First-principles data

Crystal  Symmetry  System  Method  Remark  Result  measured
GaAg3  No. 194  -  vdW-DF2  -  E_form 0.0 eV atom⁻¹  -
NdNi2C2  Fddd  -  PBE  4f levels left out  theoretical lowest unoccupied minus highest occupied band energy on the Brillouin-zone sampling grid (can exceed the band gap, 0 if smaller than 0.1 eV) 0.00 eV  -
Au2InBi2  P63/mmc  -  PET-OMat-S (machine-learned potential)  -  C11 60.48 GPa; C12 57.44 GPa; C13 42.40 GPa; C33 73.32 GPa; C44 -14.67 GPa  -
CsKZnPb  No. 40  -  TASK  -  effective mass of electrons 0.94 mₑ  -
TiSn3SSe7  No. 156  pressure: 3 GPa  r2SCAN+D3(BJ)  doubtful: the gap is so narrow that the bands may be crossed or inverted  theoretical band gap Eg 0.1 eV  -
PtCu6  No. 148  -  GFN1-xTB (tight binding)  -  lowest q = 0 optical phonon frequency ν_opt (minus sign if imaginary) 76.54 cm^-1  -
zinc blende SiSn  -  +1.5% biaxial strain parallel to (111)  PBEsol  doubtful: differences from other cells or methods may come from unequal k-meshes, smearings or other settings  lowest q = 0 optical phonon frequency ν_opt (minus sign if imaginary) 332.2 cm^-1  -
CaCu4As2  No. 136  -  HSE06  -  average DOS within approximately ±0.4 eV of the Fermi level 0.120 states/eV per atom  -
PdCo3Ni3  No. 160  -  BEEF-vdW  doubtful: it includes the strain energy of another functional's geometry  E_form 0.1 eV atom⁻¹  -
ZnTiF6  No. 225  pressure: 12 GPa  HSE06  -  theoretical min. direct gap 6.548 eV  -
C6H6N2OS2  No. 4  pressure: 1 GPa  vdW-DF2  -  volume per atom 11 Å³ per atom  C6H6N2OS2 (P21) at ambient pressure: volume 11.79 Å³/atom (203 K, diffraction)
Fe4CoIn2  R-3m  -  MACE-MPA-0 (machine-learned potential)  -  E_form 0.1 eV atom⁻¹  -
MgCd3SeTe3  Amm2  -  GAM  doubtful: it includes the strain energy of another functional's geometry  E_form -0.4 eV atom⁻¹  -
Ba2CrNbO6  Fm-3m  -  TASK  not the ground state  magnetic moment per atom 0.3 Bohr magnetons per atom  -
GeH3F2NOS  No. 2  pressure: 0.5 GPa  rVV10  -  volume per atom 13 Å³ per atom  -
TiTa2S2Se4  No. 156  -  r2SCAN+D3(BJ)  -  crystallographic density Dx 6.694 g cm⁻³; mean nearest-neighbor separation 2.543 Å; cell parameter a 3.414 Å; c lattice constant 19.41 Å; average Ti-site bond length (6 nearest neighbors) 2.462 Å  -